Computed values

orthorhombic TlPr₃O₆ (Cmc2₁) | r2SCAN meta-GGA | shear modulus: 49 GPa | Young's modulus: 130 GPa
HfGa2-type TiAl₂ | phonons alone in r2SCAN, at 300 K | mean free path of electrons at 300 K in r2SCAN: 13.1 nm
orthorhombic Lu₃TaO₇ (C222₁) | r2SCAN meta-GGA | theoretical least direct gap: 3.96 eV
MgSnP2 (I-42d) | strained cells' levels (r2SCAN, without spin-orbit coupling) | electrons' deformation potential: 2.3 eV
orthorhombic chromium antimonate (Cmmm) | r2SCAN+U | Debye mean of the sound speeds: 4.82 km/s | highest sound speed in any direction: 9.28 km/s | lowest sound speed in any direction: 2.81 km/s | acoustic impedance of a polycrystal: 48.2 MRayl | least lattice thermal conductivity at 300 K by Cahill's model: 1.43 W/(m K)
chalcopyrite silver aluminum selenide | r2SCAN meta-GGA | energy of formation: -0.7 eV/atom
orthorhombic Hf₂TiCo₂Si₃ (Cmcm) | r2SCAN, with independent particles | film's extinction coefficient k at 365 nm: 2.25 | film's refractive index n at 365 nm: 2.73
NdZnSbO (P4/nmm) | r2SCAN meta-GGA | lattice thermal conductivity along a at 300 K by the Boltzmann equation in r2SCAN: 4.13 W/(m K) | lattice thermal conductivity along b at 300 K by the Boltzmann equation in r2SCAN: 4.13 W/(m K) | lattice thermal conductivity along c at 300 K by the Boltzmann equation in r2SCAN: 1.98 W/(m K) | free path beyond which half of the heat is carried at 300 K by the Boltzmann equation in r2SCAN: 11.5 nm | mean lattice thermal conductivity with one isotope of each element at 300 K by the Boltzmann equation in r2SCAN: 3.44 W/(m K) | share of the heat-carrying phonons' scattering that is by four-phonon collisions at 300 K by the Boltzmann equation in r2SCAN: 12.0 %
trigonal K₂Pb₂Ge₂O₇ (P-3) | HSE06 hybrid DFT | theoretical least direct gap: 4.38 eV
wurtzite-stannite Cu2ZnGeS4 (Pmn21) | HSE06 hybrid DFT | theoretical least direct gap: 1.78 eV | theoretical band gap with spin-orbit coupling: 1.77 eV; vs experiment: smallest direct gap = 2.38 eV (300 K, electrolyte electroreflectance), band gap = 2.1 eV (orthorhombic)
monoclinic AsTeSe₄(111) surface (C2/m) | r2SCAN+rVV10 | surface energy: 0.3 J/m2
monoclinic KSb (P2₁/c) | r2SCAN meta-GGA | bulk modulus: 16 GPa
orthorhombic NaIn₂Ga(112) surface (Pnma) | r2SCAN+rVV10 | surface energy: 0.7 J/m2
monoclinic Cu₂MoO₅ (C2/m) | r2SCAN+U | bulk modulus: 64 GPa
cubic Ti₃Ru (Fm-3m) | r2SCAN meta-GGA | shear modulus: 55 GPa | Young's modulus: 147 GPa
tetragonal AgHg₂GaTe₄ (I-42m) | r2SCAN+rVV10 | volume: 32 Å³/atom
rock-salt GaN (Fm-3m) | r2SCAN meta-GGA | lattice thermal conductivity in its best direction at 300 K by the Boltzmann equation in r2SCAN: 10.84 W/(m K) | share of the lattice thermal conductivity in r2SCAN at 300 K that is left in grains of 50 nm: 59.3 %
orthorhombic BaHgIn(010) surface (Imm2) | r2SCAN meta-GGA | surface energy: 0.7 J/m2
monoclinic KSbP₂Se₆ (P2₁) | rev-vdW-DF2 | density: 4.26 g/cm³ | energy above competing phases: -22 meV/atom
β-arsenic telluride | r2SCAN's bands fitted to HSE06's (with spin-orbit coupling) | band gap of the bands used, in HSE06 with spin-orbit coupling: 0.41 eV
orthorhombic Cu₂ZnIn₂S₅ (C222₁) | r2SCAN meta-GGA | electronic permittivity by r2SCAN: 7.82
zinc-blende BePo (F-43m) | G0W0 from r2SCAN (with r2SCAN's spin-orbit coupling added) | theoretical least direct gap by G0W0 with spin-orbit coupling: 2.09 eV | theoretical excess of the least direct gap over the band gap by G0W0 with spin-orbit coupling: 0.20 eV
orthorhombic SrPd₃O₆(021) surface (Cmmm) | r2SCAN meta-GGA | surface energy: 0.8 J/m2
hexagonal SrErZn₄ (P6/mmm) | anisotropic Eliashberg theory in r2SCAN | superconducting temperature by anisotropic Eliashberg theory in r2SCAN: 0.2 K
tetragonal Mg₂SnSiN₄(112) surface (I-42m) | r2SCAN meta-GGA (remark: may be polar) | surface energy: 2.6 J/m2
tetragonal BaCaTi₂O₆(101) surface (P4/mmm) | r2SCAN meta-GGA | surface energy: 1.2 J/m2
rhombohedral SrNi₄O₈(0001) surface (R-3m) | r2SCAN+U | ionization energy: 2.6 eV
hexagonal AcRh₆Sn₄ (P-6m2) | Ziman's formula (on r2SCAN's electron-phonon coupling, with PBEsol's spin-orbit correction) | rise of the phonon-limited resistivity with temperature at 300 K in r2SCAN, with any correction for spin-orbit coupling: 0.351 % per K
monoclinic Zn₂MnPd₂O₈ (C2/m) | r2SCAN, with HSE06's ε∞ | highest vibration at Γ, with the longitudinal shift: 710 cm⁻¹ | static birefringence: 0.23
Sr2AuIn3 (Cm) | r2SCAN+rVV10 | net moment: 0.0 μB/atom
tetragonal thorium silicate (I4₁/amd) | Boltzmann equation in r2SCAN | share of the lattice thermal conductivity that is tunnelling between modes at 300 K by the Boltzmann equation in r2SCAN: 1.94 % | ratio of the best direction's lattice thermal conductivity to the worst's at 300 K by the Boltzmann equation in r2SCAN: 1.25 | lattice thermal conductivity in its worst direction at 300 K by the Boltzmann equation in r2SCAN: 14.17 W/(m K) | mean width of the phonons, as a share of their frequency, in r2SCAN at 300 K: 0.9 % | mean lattice thermal conductivity at 300 K by the Boltzmann equation in r2SCAN: 15.37 W/(m K)
orthorhombic Na₃TlO₂ (Pnma) | r2SCAN meta-GGA | energy of formation: -1.2 eV/atom